Simulation summary

Formula  Space group  System  Functional  Remark  Result  observed
tetragonal MnFe<sub>2</sub>Ni<sub>2</sub>  I4mm  -  DFT-PBE  doubtful  net moment 0.65 μB per atom  -
B2 CoAl  Pm-3m  on the lattice of CoFe  r2SCAN+rVV10  -  elastic Debye temperature 631.0 K  unstrained CoAl (Pm-3m): Debye temperature = 630 K (calorimetric, adiabatic low-temperature calorimetry)
orthorhombic HfZrTi<sub>2</sub>O<sub>8</sub>  Pmm2  under 7.5 GPa  DFT-PBEsol  -  volume 9.9 Å³ per atom  -
LiBiTi2O6  Pmm2  +2.4% uniaxial strain along [100]  rSCAN  -  theoretical band gap 3.12 eV  -
Ni6MgAlC2  P4/mmm  -1.5% biaxial strain in the (001) plane  PET-OMAD-S (machine-learned potential)  -  volume 10.4 Å³ per atom  -
tetragonal ordered InAs<sub>0.5</sub>Sb<sub>0.5</sub>  P-4m2  -  PET-OMAD-S+D3(BJ) (machine-learned potential)  -  elastic constant C44 29.79 GPa; Poisson's ratio (Hill average) 0.314; Vickers hardness (empirical estimate) 3.379 GPa; longitudinal speed of sound in a polycrystal 3.754 km/s; transverse speed of sound in a polycrystal 1.957 km/s; elastic Debye temperature 209.1 K  -
tetragonal K<sub>2</sub>Ca<sub>2</sub>AsBi  P4mm  lattice parameters set to K<sub>2</sub>Ca<sub>2</sub>AsSb values  MACE-MPA-0 (machine-learned potential)  -  bulk modulus 27 GPa  -
fluorite-type CoSi<sub>2</sub>  -  biaxial ε<sub>∥</sub> = +1.6%, (110) plane  DFT (LDA)  without LO-TO splitting  top optical phonon 344 cm⁻¹  -
tetragonal ordered Cd<sub>0.2</sub>Zn<sub>0.8</sub>Te  I-4m2  under 6 GPa  PBE+D4  -  volume 27.0 Å³ per atom  -
rhombohedral CuAuO<sub>2</sub>  R-3m  -  DFT-PBE  -  volume 14.7 Å³ per atom  -
orthorhombic Ba<sub>2</sub>InSbS<sub>5</sub>  Cmc2<sub>1</sub>  -  HSE06@PBE  -  theoretical band gap 1.82 eV  -
Ba2SrCaTi4O12  I4/mmm  +2% biaxial strain in the (110) plane  r2SCAN+rVV10  -  energy relative to the unstrained cell 10.35 meV/atom; mean in-plane stress, positive in tension 6.595 GPa  -